monoclinic GaAl5As5P [Cm, No. 8] / GGA-PBE / cell volume per atom 18.4 A^3/atom
hexagonal Ca3VCAs2 [P-6m2, No. 187], Sb-on-vanadium substitution, substitution level 1/4 / GGA-PBE / N(E) within ~0.4 eV of E_F 0.531 states/eV per atom / spin polarisation in the vicinity of the Fermi level 13.95 % / total magnetic moment per cell 5.56 Bohr magnetons / highest spin moment of any atom 2.098 Bohr magnetons
trigonal ordered AlP0.5As0.5(11-20) surface [P3m1, No. 156], 5.9 Å thin film / GGA-PBEsol (remark: doubtful: it includes the strain energy of another functional's geometry) / surface energy γ 0.86 J/m²
cubic chromium (Cr) [Im-3m, No. 229], (110) surface plane, 10.0 Å thin film / GGA-PBEsol (remark: doubtful) / work function Φ 4.92 eV; vs experimental value: Cr (Im-3m): work function = 4.58 eV (zero-temperature intercept of linear fit in T)
CoPd [R-3m], (11-20) surface, 5.3 Å film / GGA-PBEsol / mean nearest-neighbour distance 2.432 Å / slab thickness d between the centres of the outermost atoms 4.045 Å / closest atom–atom distance 2.342 Å
orthorhombic PtMo3Te8 [Pmm2, No. 25] / rVV10 / cell volume per atom 26.9 A^3/atom
ThCr2Si2-type SrCo2P2 [I4/mmm], (101) surface, 3.5 Å film / DFT-LDA (remark: doubtful: it includes the strain energy of another functional's geometry) / surface energy γ 1.51 J/m²
trigonal Mg2CdZn3O6 [P3m1, No. 156] / GGA-PBE / a-axis length 3.338 Å / c-axis lattice parameter 16.22 Å
trigonal ordered W0.25Mo0.75S1.5Se0.5 [P3m1, No. 156], As-on-S substitution (site 4 of 6), substitution level 1/18 / PBE+D3(BJ) (remark: doubtful) / total magnetic moment per cell 0.124 Bohr magnetons / highest spin moment of any atom 0.021 Bohr magnetons
Ga5P2AsSb2 [Cm] / GGA-PBEsol / computed maximum gap around the Fermi energy 0.333 eV / computed E_LUMO − E_HOMO 0.333 eV
orthorhombic SnMgO2 [Aem2, No. 39], ultrathin sheet, thickness of 3 layers / rev-vdW-DF2 / mean nearest-neighbour distance 2.064 Å / geometric thickness (center to center of the outermost atoms) 27.94 Å / average interlayer spacing 10.44 Å
alpha-GeSe [Pnma], sheet, 3 layers / r2SCAN meta-GGA / ionization energy 4.72 eV; vs experimental value: GeSe (orthorhombic layered, Pnma): ionisation energy = 5.48 eV (XPS)
molybdenum disilicide (MoSi2), (100) surface slab, approximately 8 Å thick, with V on the outermost Mo sites / GGA-PBEsol / mean nearest-neighbour distance 2.539 Å / geometric thickness (center to center of the outermost atoms) 6.241 Å / distance from a substituted site to the nearest host atom in the film 2.499 Å
β-sodium aluminate(010) surface, 7.1 Å thin film / GGA-PBE / mean nearest-neighbour distance 1.868 Å / slab thickness d between the centres of the outermost atoms 5.880 Å / closest atom–atom distance 1.687 Å
tetragonal ordered In0.5Al0.5N [I-42d, No. 122], Pb-on-In substitution, substitution level 1/8 / GGA-PBE (remark: doubtful) / total magnetic moment per cell 0.372 Bohr magnetons / highest spin moment of any atom 0.054 Bohr magnetons
HfSSe, neutral Hf vacancy in a sheet, 36-site supercell / GGA-PBEsol / E_vac − E_CBM 6.16 eV
ZrSnSSe3 [Cm], sheet, 2 layers / r2SCAN+rVV10 (remark: doubtful) / E_vac − E_CBM 5.40 eV
trigonal NbSiC2 [P3m1, No. 156], Zr-on-Nb substitution (site 3 of 3), substitution level 1/9 / r2SCAN meta-GGA / N(E) within ~0.4 eV of E_F 0.318 states/eV per atom
beta-LiPb(110) surface, 5.0 Å thin film / revPBE / N(E) within ~0.2 eV of E_F 0.574 states/eV per atom
hexagonal MoVS4 [P-6m2, No. 187], Nb-on-Mo substitution, substitution level 1/4 / PBE+D3(BJ) / substitution energy -0.35 eV
Sc2InGaO6 [R3], neutral Sc vacancy (site 2 of 2), 40-atom cell, from the pure elements / GGA-PBE (remark: doubtful: it includes the strain energy of another functional's geometry) / E_form 13.33 eV
CuBiOTe [P4/nmm], neutral Bi-on-Te antisite, 32-atom cell / GGA-PBE (remark: doubtful: the average over energy may be far from the value at the Fermi level itself, and can even change the other way) / N(E) within ~0.4 eV of E_F 0.171 states/eV per atom
orthorhombic MnFeCo [Fmm2, No. 42] / GGA-PBEsol (remark: doubtful) / magnetic moment per atom 1.71 Bohr magnetons per atom
tetragonal Zr3Ga2 [P4/mbm, No. 127] / GGA-PBEsol / a-axis length 7.288 Å / c-axis lattice parameter 3.648 Å; vs experimental value: a = 7.349, c = 3.692 Å (diffraction)